First-principles data

* rhombohedral Ag6 Al1 (R-3, rhombohedral): GGA-PBEsol (remark: without LO-TO splitting) maximum zone-center phonon frequency (no LO-TO splitting) 198 1/cm
* tetragonal Co4 Cr1(001) surface (I4/m, tetragonal), 3.4 Å slab: HSE (remark: doubtful: the cells may be in different spin or electronic states, so their differences needn't come from the stated change) magnetization M 2.5 μB per atom
* CoNi (R-3m), (10-11) surface, 8.5 Å film: N12 average DOS within approximately ±0.2 eV of the Fermi level 1.269 states/eV per atom, spin polarization near EF -76.51 %, maximum local spin moment 1.685 μ_B
* NbCu2 (P6/mmm): HSE theoretical energy gap 0.0 eV
* monoclinic Ag1 Cu1(001) surface (P2_1/m, monoclinic), 6.0 Å slab: r²SCAN average DOS within approximately ±0.2 eV of the Fermi level 0.260 states/eV per atom
* In2Al3P3As2 (Imm2): MACE-MPA-0 (machine-learned potential) polycrystalline shear modulus in the Voigt-Reuss-Hill approximation 34.17 GPa, Hill-averaged Young's modulus 89.46 GPa, isotropic Poisson ratio (VRH) 0.309, Vickers hardness predicted by an empirical model 5.160 GPa, vL (polycrystal) 5.669 km/s, transverse sound velocity vt of the polycrystalline aggregate 2.980 km/s
* Nb2TaV2Al (C2/m): WC (remark: doubtful: it includes the strain energy of another functional's geometry) ΔEf -0.1 eV/atom
* tetragonal Co1 P1 Ta4 (I422, tetragonal), substitutional As impurity at the P site (AsP), 1/4 substitution: r2SCAN-L (remark: doubtful: it includes the strain energy of another functional's geometry) ΔE_sub 1.2 eV
* monoclinic gold (Au) (C2/m, monoclinic), (110) surface, 9.9 Å slab: HISS+SOC workfunction 5.4 eV; vs experimental value: Au (fcc, Fm-3m): work function = 5.37 eV ((110) face)
* monoclinic S1 Sb6 Te8 (Cm, monoclinic): rVV10 (remark: without LO-TO splitting) maximum zone-center phonon frequency (no LO-TO splitting) 197 1/cm
* CaBi2O4 (Fdd2), (010) surface, 8.9 Å film: LDA electron affinity (EA) 3.2 eV
* trigonal As3 In6 P2 Sb1 (P3m1, trigonal): r2SCAN+SOC average DOS within approximately ±0.4 eV of the Fermi level 0.435 states/eV per atom
* Y2Ni4Ga3Si (P-4m2): r²SCAN a 3.991 Å, cell parameter along the c axis 9.829 Å
* tetragonal Au2 Cr1 Pd9 (P4/mmm, tetragonal), substitutional In impurity at the Au site (InAu), 1/4 substitution: MS-B86bl (remark: not the ground state; doubtful) average DOS within approximately ±0.4 eV of the Fermi level 1.100 states/eV per atom, total magnetization of the cell 6.377 μ_B
* Fr2KCdF6 (I4/m), neutral F vacancy (site 2 of 2), 30-atom cell: r2SCAN+SOC (remark: doubtful: a label or description may not fit the structure that was computed) average DOS within approximately ±0.4 eV of the Fermi level 0.569 states/eV per atom
* rhombohedral ordered In0.625Al0.375As (R3m, rhombohedral), substitutional Si impurity at the Al site (SiAl) (site 1 of 3), 1/9 substitution: HSE theoretical largest gap near EF 0.314 eV, theoretical E_gap (HOMO-LUMO) 0.000 eV
* tetragonal Mg2 Pd1 Sc2 (I4/mmm, tetragonal): SevenNet-l3i5 (machine-learned potential) ΔEf -0.4 eV/atom
* monoclinic ordered W0.6875Mo0.3125 (Pm, monoclinic), neutral W vacancy (VW) (site 1 of 8), 32-site supercell, μ_W at the W-rich limit: BEEF-vdW (remark: doubtful: it includes the strain energy of another functional's geometry) defect formation enthalpy ΔHf 3.3 eV
* monoclinic ordered Sn0.5Ge0.5S0.25Te0.75 (Pm, monoclinic): rev-vdW-DF2 average electron effective mass 0.18 m₀
* Ca2SnGeSe4 (P2/m), neutral Ge vacancy, 32-atom cell: HSE theoretical largest gap near EF 1.661 eV, theoretical E_gap (HOMO-LUMO) 0.000 eV
* RhIn5 (Pmma), Sn substituting for In (site 1 of 4), 1 in 20: GGA-PBEsol average DOS within approximately ±0.4 eV of the Fermi level 0.349 states/eV per atom
* monoclinic MnC6N6H8O2 (C2/m, monoclinic), neutral O vacancy (VO), supercell of 46 atoms: sX-LDA theoretical largest gap near EF 5.313 eV, theoretical E_gap (HOMO-LUMO) 5.313 eV, total magnetization of the cell 10 μ_B, maximum local spin moment 4.688 μ_B
* tetragonal Al1 Ga5 Sn1 (P4/mmm, tetragonal), substitutional In impurity at the Sn site (InSn), 1/4 substitution: LDA average DOS within approximately ±0.4 eV of the Fermi level 0.396 states/eV per atom
* monoclinic Ag5 Mg4 Pd1 Pt2 (Cm, monoclinic): GGA-PBEsol ΔEf -0.4 eV/atom